First-principles data

trigonal HfZrTiSe6 (space group P312, trigonal) by HSE06+D3(BJ) -> E_form -1.44 eV atom⁻¹
AuCd-type NbPt by SevenNet-0 (machine-learned potential) -> E_form -0.63 eV atom⁻¹
orthorhombic ScAgZnSn (space group Pmmm, orthorhombic) by WC (remark: doubtful: it includes the strain energy of another functional's geometry) -> E_form -0.38 eV atom⁻¹
NiPd3O4 (space group Fmmm) by SCAN+rVV10 (remark: doubtful: it includes the strain energy of another functional's geometry) -> E_form -0.81 eV atom⁻¹
trigonal K2PbSnBi2 (space group P3m1, trigonal) by LDA -> E_form -0.30 eV atom⁻¹
tetragonal MgIrZn (space group I4mm, tetragonal) by PET-OMAD-S (machine-learned potential) -> E_form -0.27 eV atom⁻¹
hexagonal Pt3Al (space group P-6m2, hexagonal) by PBEsol -> E_form -0.48 eV atom⁻¹; vs lab value: Pt3Al (P4/mbm): formation enthalpy -280 kJ/mol, or -0.7255 eV/atom (quoted from the de Boer 1988 and Pretorius 1991 compilations)
triclinic GaPOS3 (space group P1, triclinic) by LDA -> E_form -0.95 eV atom⁻¹
monoclinic Au3Sn4 (space group C2/m, monoclinic) by HSE06 -> E_form -0.10 eV atom⁻¹
tetragonal Ca2MgNP (space group P4/mmm, tetragonal) by LDA -> E_form -1.12 eV atom⁻¹
CrGe4 (space group Im-3m) by LAK (remark: doubtful: it includes the strain energy of another functional's geometry) -> E_form 0.41 eV atom⁻¹
rhombohedral Hg3Sn2Se4Te (space group R3m, rhombohedral) by LDA (remark: doubtful: it includes the strain energy of another functional's geometry) -> E_form -0.23 eV atom⁻¹